Computed values

## Be2SnS4 [I-4]
r2SCAN results
electron DOS mass: 0.46 m_0
minimum directional electron effective mass: 0.30 m_0
electron effective mass in the heaviest direction: 1.17 m_0
vertical energy gap from the conduction band edge to the next band up: 0.88 eV
hole density-of-states effective mass: 2.58 m_0
hole effective mass in the lightest direction: 1.01 m_0

## B1 TaC
PBEsol results
resistivity anisotropy ρ_max/ρ_min: 1.00
electron-phonon resistivity at room temperature along the direction of highest conductivity: 14.77 μΩ-cm
electrical resistivity of a square nanowire 8 nm wide at room temperature: 19.5 μΩ-cm

## BeSn(PO4)2 [P-4]
r2SCAN+rVV10 results
formation energy from the elements: -2.28 eV per atom

## Pd₆Li₅P₆ [No. 229]
a learned potential, Reuss's bound at 300 K, on a structure that the potential relaxed and DFT didn't results
KR (300 K, MLIP): 66.9 GPa

## CaLuNi2As2 [P63/mmc]
r2SCAN results
volume: 18.3 A^3/atom

## CaAs₃ [No. 2]
r2SCAN results
formation energy from the elements: -0.68 eV per atom

## Be₂PtLi [No. 225]
isotropic Eliashberg theory in r2SCAN results
Tc (iso. Eliashberg, r2SCAN): 3.6 K

## Li3SbTe8 [I4/mmm]
r2SCAN+rVV10, for the best-conducting or the mean polarisation results
lowest plasmon energy for the electric field along the most conductive direction or averaged over directions: 3.89 eV

## MgAl2As2 [R-3m]
r2SCAN+rVV10 results
formation energy from the elements: -0.47 eV per atom

## Ca7ZnTi8O24 [R3]
r2SCAN results
volume: 11.2 A^3/atom

## CaPoF₆ [No. 1]
r2SCAN results
crystallographic density Dx: 5.01 g/cm3
energy relative to competing phases: 13 meV atom⁻¹
cohesive energy per atom: 4.24 eV per atom

## SnTa₂ [No. 63]
r2SCAN results
magnetic moment: 0.00 Bohr magnetons per atom

## AgNaBr₂ [No. 59]
r2SCAN, of the electrons alone, at long wavelengths results
refractive index: 1.783
n_max − n_min: 0.118

## Be₃Zr₂Si [No. 187]
r2SCAN results
magnetic moment: 0.00 Bohr magnetons per atom

## LiAl7 [Fm-3m]
r2SCAN with the coupling to phonons results
linear specific heat coefficient at the r2SCAN level: 8.79 mJ/(mol K²)

## Na2SnAs2 [P-4m2]
r2SCAN+rVV10 results
magnetic moment: 0.00 Bohr magnetons per atom

## TiAgNaF₆ [No. 149]
r2SCAN+rVV10 results
crystallographic density Dx: 4.04 g/cm3
energy relative to competing phases: 4 meV atom⁻¹
cohesive energy per atom: 4.65 eV per atom

## KSbP₂O₈ [No. 148]
HSE06 results
calculated energy gap: 5.22 eV

## ZnV2O6 [Pbcn]
HSE06 results
calculated minimum direct band gap: 3.55 eV
lab value: ZnV2O6 (C2/m): smallest direct gap 2.6 eV (powder, diffuse reflectance)

## Zr2RuIrSb2 [P-4m2]
r2SCAN results
volume: 21.1 A^3/atom

## NO₂BF₄ [No. 1]
optB86b-vdW results
crystallographic density Dx: 2.29 g/cm3
energy relative to competing phases: 10 meV atom⁻¹

## AlTlO₂ [No. 33]
r2SCAN results
formation energy from the elements: -2.33 eV per atom

## Zr6OsBi2 [P-62m]
anisotropic Eliashberg theory in PBEsol results
anisotropic Eliashberg Tc: 6.0 K

## ScRbBr₃ [No. 194]
r2SCAN+rVV10 results
volume: 30.5 A^3/atom